Within revM11, In3GaN2As2 in Cm, monoclinic (+1% biaxial strain in the (010) plane) is found to have a calculated smallest direct gap of 4.026 eV.
Within GW (G₀W₀@PBEsol), ferroelectric LiTaO3 (+1.6% biaxial strain in the (10-10) plane, other dimensions held) is found to have a calculated smallest direct gap of 5.443 eV. Experimentally, unstrained LiTaO3 (R3c) has a smallest direct gap of 4.9 eV (298 K).
Within HISS+SOC, CsPbBr3 (cesium lead bromide) in Cmcm, orthorhombic (+3.6% biaxial strain in the (010) plane) is found to have a calculated smallest direct gap of 3.055 eV.
Within GLLB-SC, 4H-ZnS in P63mc (+3.6% biaxial strain in the (0001) plane, other dimensions held) is found to have a calculated smallest direct gap of 3.289 eV. When unstrained ZnS (4H, P63mc) is measured, the band gap is 3.85 eV.
Within evGW0@r2SCAN, GaAl2P2Sb in Imm2 (on the lattice of GaAl2P2As) is found to have a calculated smallest direct gap of 1.677 eV.
Within vdW-DF-C09, AgInSTe in Cc, monoclinic is found to have a calculated smallest direct gap of 0.261 eV.
ZnAl2Se4 in I-42m was studied in mBJ, where its calculated smallest direct gap equals 3.052 eV. In experiments on ZnAl2Se4 (I-4), the band gap is 3.52 eV (at 13 K, by optical spectroscopy, on a single crystal).
Within DFT-r2SCAN, Fr2KInH2F4 in I4/mmm (on the lattice of Fr2KBiH2F4) is found to have a calculated smallest direct gap of 5.222 eV.
In2Ga3Al2As7 (indium gallium aluminum arsenide) in R3m, rhombohedral was studied in HISS, where its calculated smallest direct gap equals 1.171 eV.
Within DD-RSH-CAM, Ga2Al2P3Sb in C2, monoclinic (at 3 GPa) is found to have a calculated smallest direct gap of 1.740 eV.
Within DFT-HSE06, RbCuSe in P63/mmc (on the lattice of KCuSe) is found to have a calculated smallest direct gap of 1.560 eV.
RbSiH2 in C2, monoclinic was studied in DFT-HSE06, where its calculated smallest direct gap equals 3.036 eV.
Within r2SCAN+D3(BJ), Hf2SnS2Se4 in P3m1, trigonal (+2% uniaxial strain along [11-20]) is found to have a calculated smallest direct gap of 1.583 eV.
NaAgCdSiTe4 in I-4, tetragonal (on the lattice of NaAgZnSiTe4) was studied in DFT-HSE06, where its calculated smallest direct gap equals 2.161 eV.
HgGaF4 (mercury gallium fluoride) in P-1, triclinic was studied in HSE06+D3(BJ), where its calculated smallest direct gap equals 3.607 eV, its shear modulus (Hill average) equals 20.43 GPa, its Young's modulus (Hill average) equals 52.21 GPa and its Poisson's ratio (Hill average) equals 0.278.
rock-salt PbTe in Fm-3m (+3.6% uniaxial strain along [111], other dimensions held) was studied in DFT-r2SCAN, where its calculated smallest direct gap equals 1.102 eV. In experiments on unstrained PbTe (rocksalt, Fm-3m), the smallest direct gap is 0.32 eV (300 K, direct).
Within DFT-HSE06, MgCu2GeSe3Te in Cm is found to have a calculated smallest direct gap of 1.123 eV and a hole mass (harmonic mean over directions) of 0.320 m_e.
K2InBiCl6 (potassium indium bismuth chloride) in R3, rhombohedral was studied in DD-RSH-CAM, where its calculated smallest direct gap equals 4.072 eV.
Within r2SCAN+D3(BJ)-ATM, Cs2PdSe2 (cesium palladium selenide) in Immm, orthorhombic is found to have a calculated smallest direct gap of 1.532 eV.
Within DFT-PBEsol, BAl2P2Sb in P3m1, trigonal is found to have a calculated smallest direct gap of 1.427 eV.
Nb3VO10 (niobium vanadium oxide) in Pm, monoclinic was studied in r2SCAN0, where its calculated smallest direct gap equals 4.175 eV.
Within r2SCAN+SOC, Cu2Ga2STe3 in C2, monoclinic is found to have a calculated smallest direct gap of 0.676 eV.
PbBiO2Br in I4mm was studied in TASK, where its calculated smallest direct gap equals 3.213 eV. Measurements on PbBiO2Br (I4/mmm) find a band gap of 2.47 eV.
Mg3BN3 in P4/mmm, tetragonal was studied in MS0, where its calculated smallest direct gap equals 0.907 eV.